BaAgSb (P63/mmc): calculated and measured properties

Lattice constant c. Calculations give 9.326 Å with DFT (r2SCAN) and 9.133 Å with DFT-PBEsol. Experiment gives 9.177 Å (diffraction).

Volume. Calculations give 31.91 Å³/atom with hybrid DFT (HSE06), 32.76 Å³/atom with optB88-vdW, 29.4 Å³/atom with DFT (LDA), 32.51 Å³/atom with revPBE0, 31.16 Å³/atom with r2SCAN+rVV10, 30.61 Å³/atom with HSEsol, 29.87 Å³/atom with SOGGA, 32.24 Å³/atom with DFT-PBE, 31.91 Å³/atom with mBEEF, 28.79 Å³/atom with PBEsol+D3(BJ), 30.34 Å³/atom with DFT-PBEsol, 31.83 Å³/atom with DFT (r2SCAN), 30.45 Å³/atom with PET-OMAD-S (machine-learned potential) and 32.5 Å³/atom with PET-OMat-S (machine-learned potential). In the lab it is 30.99 Å³/atom (diffraction).

Lattice constant a. Calculations give 4.861 Å with DFT (r2SCAN) and 4.796 Å with DFT-PBEsol. Experiment gives 4.837 Å (diffraction).